Simulation summary

a learned potential, which relaxed it where DFT didn't predicts that TaMo2B2 (P4/mbm) has a relaxed volume (MLIP only) of 11.70 Å^3/atom, a formation energy of the structure optimised solely with a machine-learnt potential of -0.473 eV/atom and a MLIP hull distance at the MLIP-optimized geometry of 96 meV per atom.

a learned potential, on a structure that the potential relaxed and DFT didn't predicts that Na2W4O13 (C2, no. 5) has a V_MLIP (MLIP-relaxed geometry, not DFT-relaxed) of 13.64 Å^3/atom, a ΔEf with both energy and relaxation from an ML potential instead of DFT of -2.260 eV/atom and a machine-learned force field energy above the hull of competing phases (MLFF-optimised geometry, not optimised by DFT) of 6 meV per atom. In experiments on Na2W4O13 (P-1), the formation enthalpy is -4157.6 kJ/mol (298 K).

r2SCAN meta-GGA gives Li6BeO4 (Pban, no. 50) a magnetic moment per atom of 0.0 Bohr magnetons per atom.

r2SCAN meta-GGA predicts that BiF3 (Pmmn, no. 59) has a cell volume per atom of 13 Å^3/atom. In the lab, BiF3 (Fm-3m) shows a volume of 12.09 Å³/atom (295 K, diffraction).

r2SCAN meta-GGA predicts that K2Zr(BO3)2 (R-3m, no. 166) has a theoretical density of 3.37 g/cm^3, an energy relative to the most stable decomposition products of -33 meV per atom and a cohesive energy (E_coh) of 6.19 eV/atom.

anisotropic Eliashberg theory in r2SCAN predicts that Th2RhAu (P21/m) has a r2SCAN superconducting critical temperature from the anisotropic Eliashberg equations of 0.8 K.

r2SCAN meta-GGA gives Cs3AgO (P63/mmc, no. 194) a theoretical density of 4.27 g/cm^3, an energy relative to the most stable decomposition products of 28 meV per atom and a cohesive energy (E_coh) of 2.23 eV/atom.

r2SCAN+rVV10 predicts that Bi3SBr3 (C2/m, no. 12) has a highest hole effective mass in any crystal direction of 5.68 mₑ, an energy separation to the next band at the valence band maximum of 0.03 eV, a closest approach in energy of the next band to the lowest conduction band in the vicinity of the CBM of 0.62 eV and a smallest energy separation to the next band among states near the valence band maximum of 0.00 eV.

r2SCAN+rVV10 gives Na4CuAgSb2 (C2/m, no. 12) a cell volume per atom of 25 Å^3/atom.

r2SCAN+rVV10 predicts that Cs2Nb2OSe5 (P21, no. 4) has a ΔEf of -1.4 eV/atom.

HSE06 hybrid DFT gives Ca2CdSb2 (Cmc21) a calculated electronic band gap of 0.7 eV.

r2SCAN+rVV10 gives SrPt2Si2 (P4/nmm) a theoretical density of 9.78 g/cm^3, an energy relative to the most stable decomposition products of 5 meV per atom, a cohesive energy (E_coh) of 5.73 eV/atom and a N(EF) of 0.41 per eV per atom.

r2SCAN meta-GGA gives TaNbC2 (P63/mmc, no. 194) a theoretical density of 11.09 g/cm^3, a cohesive energy (E_coh) of 8.09 eV/atom and a N(EF) of 0.174 per eV per atom.

DFT-LDA predicts that Os2AlSi (Fm-3m) has a reflectivity at 58.4 nm (TDDFT) of 34.6 %, a reflectivity at 30.4 nm (TDDFT) of 0.85 %, a 1/α at 58.4 nm (TDDFT) of 7.3 nm and a 1/α at 30.4 nm (TDDFT) of 33.1 nm.

r2SCAN meta-GGA predicts that KIn(OH)4 (C2, no. 5) has a cell volume per atom of 10 Å^3/atom.

LAK predicts that NaCaAgO2 (I4mm, no. 107) has a ΔEf of -1.8 eV/atom.

r2SCAN with independent particles and HSE06's gap gives ScSBr (Pmmn, no. 59) an ε∞ (IPA) of 4.90, an Abbe value of 11.7, a polarization anisotropy of the absorption onset of 0.40 eV, a theoretical maximum solar cell efficiency for a film 500 nm thick of 1.8 % and an α(589 nm) of 0.00 per μm.

r2SCAN+rVV10 predicts that MnH3AsO6 (P1) has a ΔEf of -1.4 eV/atom.

r2SCAN+rVV10 predicts that AlSeCl (P21/m, no. 11) has a cell volume per atom of 26 Å^3/atom.

r2SCAN+rVV10 predicts that LiTlSb2 (Pmmm, no. 47) has a total solar absorptance of a smooth, flat surface of 41 % and a localised surface plasmon Q factor (−ε1/ε2) for 300 nm light of 0.33.

HSE06 hybrid DFT gives CuZnGeSi2As5 (P1, no. 1) a calculated electronic band gap of 1.1 eV.

r2SCAN meta-GGA gives BaCuAu (P63/mmc, no. 194) a ΔEf of -0.5 eV/atom.

DFT-LDA predicts that Re3BeAlSi4 (P1, no. 1) has a 1/α at 30.4 nm (TDDFT) of 76.7 nm, a 1/α at 58.4 nm (TDDFT) of 10.9 nm, a reflectivity at 30.4 nm (TDDFT) of 0.32 % and a reflectivity at 58.4 nm (TDDFT) of 43.2 %.

r2SCAN+rVV10, from the optical spectrum predicts that TlBiZr2Cl4 (P-6m2, no. 187) has a ħω_p (Drude) of 4.86 eV.